DFT results

Formula & Space group & Case & Method & Remark & Result & measured \\
\hline
ZrSSe & No. 12 & -0.75% uniaxial strain along [010] & PBE+D3(BJ) & - & lowest ω_opt(Γ) (< 0 if imaginary) 65.84 cm^-1 & - \\
cubic VN & - & - & SevenNet-0 (machine-learned potential) & without LO-TO splitting & highest-frequency Γ mode without LO–TO splitting 272 cm^-1 & - \\
Cu2AuBi & F-43m & - & DFT (r2SCAN) & - & mass density 12.34 g cm⁻³; mean NN distance 2.856 Å; lattice parameter a 6.596 Å; mean distance d_avg of the 8 nearest atoms from the Cu site 2.856 Å & - \\
HfSeTe & No. 187 & - & PBE+D3(BJ) & - & atomic volume 26.4 Å³ per atom & - \\
Li2CaSiO4 & No. 152 & - & rigid-ion Morse (force field) & - & c44 55.71 GPa; Poisson's ratio from the Hill-averaged bulk and shear moduli 0.338; polycrystalline P-wave velocity 7.265 km s⁻¹; transverse elastic wave velocity in the polycrystal 3.594 km s⁻¹; Debye temperature from elastic constants 538.2 K & - \\
Mo6C5 & C2/m & - & LAK & - & density of electronic states g(E) within roughly 0.4 eV on either side of the Fermi level 0.576 states/eV per atom & - \\
Fe8CoNi3 & No. 164 & - & DFT (PBEsol) & - & formation energy 0.08 eV per atom & - \\
BaSrZr2O6 & P4/mmm & +1.2% biaxial strain in the (001) plane & PBE0@PBE & - & computed smallest direct gap 6.041 eV & - \\
LiInSeTe & No. 24 & -0.75% biaxial strain in the (001) plane & AM05 & - & electron effective mass m* 0.21 m₀ & - \\
ZrSi2O6 & No. 21 & - & HSE06@PBE & - & computed energy band gap 6.79 eV & - \\
CuAl & No. 221 & - & PET-MAD-S 1.6 (machine-learned potential) & doubtful: the cell is unstable against strain in DFT & bulk modulus B 121 GPa & - \\
In2GaAlP4 & R3m & - & SevenNet-l3i5 (machine-learned potential) & - & formation energy -0.35 eV per atom & - \\
GaSe & - & nanosheet, +1.5% biaxial strain in its plane & PBE0@PBE & - & computed energy band gap 3.10 eV & - \\
Co2NiAg & No. 216 & at 10 GPa & DFT (r2SCAN) & - & total magnetic moment per atom 1.13 μ_B/atom & - \\
NiPt3Si4 & No. 6 & +3% biaxial strain in the (100) plane, other dimensions held & DFT (PBE) & - & mean NN distance 2.424 Å; shortest bond length from Ni to its first coordination sphere 2.409 Å; maximum first-shell Ni–neighbour separation r_max 3.013 Å & - \\
ordered Sn0.625Si0.375 & No. 215 & - & DFT (PBE) & - & bulk modulus B 48 GPa & - \\
Na2LiS3 & No. 38 & - & SevenNet-l3i5 (machine-learned potential) & - & formation energy -0.86 eV per atom & - \\
NbTiN2 & No. 160 & - & DFT (PBEsol) & - & density of electronic states g(E) within roughly 0.2 eV on either side of the Fermi level 0.550 states/eV per atom; avg. Fermi velocity vF 4.106 10⁵ m/s; Drude plasma energy ħω_p averaged over directions 4.872 eV; ab-plane unscreened plasma frequency 4.941 eV; mean ρ0 × λ over crystal directions 9.812 10⁻¹⁶ Ω m²; resistivity–mean free path product in the basal plane 9.194 10⁻¹⁶ Ω m² & Ti0.5Nb0.5N (alloy, Fm-3m): plasma energy = 8.57 eV (film, ellipsometry), plasma energy = 8.67 eV (film, ellipsometry) \\
V4Cr2Co3O18 & P-1 & - & DFT (r2SCAN) & - & total magnetic moment per atom 0.18 μ_B/atom & - \\
ordered WGe0.5Si1.5 & No. 6 & +3% uniaxial strain along [001], other dimensions held & DFT (PBEsol) & - & density of electronic states g(E) within roughly 0.4 eV on either side of the Fermi level 0.174 states/eV per atom; E(ε) − E(0) 16.80 meV/atom; stress along the uniaxial loading direction (positive for tension) 12.52 GPa & - \\
MgHgZnTe3 & No. 20 & - & DFT (PBEsol) & - & atomic volume 31.9 Å³ per atom & - \\
SiCl3 & C2/m & +2.25% shear strain between [010] and [100] & r2SCAN+D3(BJ) & - & computed energy band gap 5.41 eV & - \\
As2YB3N6 & No. 156 & - & PBE+D3(BJ) & - & atomic volume 11.7 Å³ per atom & - \\
AsSbSe2Te & No. 160 & - & hybrid DFT (HSE06) & - & computed energy band gap 0.55 eV & - \\